DFT results

According to HSE06@PBE, AlB4P5 in Cm has a computed smallest direct gap of 1.357 eV.
According to DFT (LDA), a sheet of SnS2 has a computed smallest direct gap of 1.758 eV.
According to PBE+D3(BJ), boehmite (HAlO$_2$) in Cmc2$_1$ has a computed smallest direct gap of 5.475 eV.
At the DFT (r2SCAN) level, ordered CdSe$_{0.2}$Te$_{0.8}$ in R3m shows a computed smallest direct gap of 0.869 eV. In the lab, CdSe0.2Te0.8 (alloy, F-43m) shows a band gap of 1.43 eV (photoluminescence).
At the DFT-PBEsol level, YLaSi2O7 in C2 shows a computed smallest direct gap of 4.669 eV.
According to WC, ordered AlP$_{0.75}$Sb$_{0.25}$ in Cm (shear strain of +3.6% between the [010] and [001] directions) has a computed smallest direct gap of 0.662 eV.
At the r²SCAN+D3(BJ) level, NaHZr$_2$O$_5$ in Cm shows a computed smallest direct gap of 3.753 eV.
According to r²SCANh, SrCd$_2$As$_2$ in P$\bar{3}$m1 (+3% strain along [1$\bar{1}$00], no Poisson relaxation) has a computed smallest direct gap of 1.057 eV.
At the HSEsol level, ScInN2 in P4/mmm (-1% uniaxial strain along [001]) shows a computed smallest direct gap of 2.194 eV.
According to SCAN, AgLiZnS$_2$ in I$\bar{4}$m2 has a computed smallest direct gap of 1.370 eV.
At the hybrid DFT (HSE06) level, GeSi2 in P3m1 (-2.4% biaxial strain in the (11-20) plane) shows a computed smallest direct gap of 1.708 eV.
According to WC, ordered Cd$_{0.5}$Zn$_{0.5}$Te in R3m has a computed smallest direct gap of 0.671 eV.
According to GW (G0W0 from PBEsol), ordered Si$_{0.5}$Ge$_{0.5}$ in P3m1 (under 1 GPa) has a computed smallest direct gap of 1.484 eV.
According to HSE06@PBE, KInP$_2$S$_7$ in C2 has a computed smallest direct gap of 3.123 eV.
At the hybrid DFT (HSE06) level, a freestanding sheet of LiAlI$_4$ shows a computed smallest direct gap of 2.817 eV.
According to revPBE, wurtzite ZnTe in P6$_3$mc (under 6 GPa) has a computed smallest direct gap of 1.790 eV. Experiment gives ZnTe (P63mc) a band gap of 2.3 eV (nanostructure, micro-photoluminescence of single nanowires at room temperature).
At the LAK level, YNbO$_4$ in I$\bar{4}$m2 shows a computed smallest direct gap of 2.980 eV. Measurements on YNbO4 (C2/c) find a band gap of 4.1 eV.
At the DFT-PBEsol level, CuAlTe$_2$ in I$\bar{4}$2d (ε_[110] = +2.4%, uniaxial) shows a computed smallest direct gap of 1.182 eV. Experiment gives unstrained CuAlTe2 (I-42d) a band gap of 2.06 eV.
According to DFT-PBEsol, LaBiIn$_2$O$_6$ in P$\bar{3}$m1 ((0001) biaxial strain, ε = -1.6%) has a computed smallest direct gap of 2.369 eV.
According to hybrid DFT (HSE06), MgAl$_2$SnO$_6$ in P$\bar{3}$m1 has a computed smallest direct gap of 1.269 eV.
According to GW (G0W0 from LDA), CaMg$_2$PBi in P3m1 ((11$\bar{2}$0) biaxial strain, ε = +1.2%) has a computed smallest direct gap of 0.889 eV.
At the HSE06@PBE level, Sn3GeO4 in Cm (+1% uniaxial strain along [001]) shows a computed smallest direct gap of 2.307 eV.
According to DFT-PBE, Mg2ZnO3 in P3m1 (P3m1 order with 17% unlike pairs) has a computed smallest direct gap of 1.817 eV.
According to GLLB-SC, ordered Mg$_{0.5}$Zn$_{0.5}$O in I4$_1$/amd (ε_[100] = +0.5%, uniaxial) has a computed smallest direct gap of 4.870 eV. When Mg0.5Zn0.5O (alloy, P63mc) is measured, the band gap is 4.5 eV (film).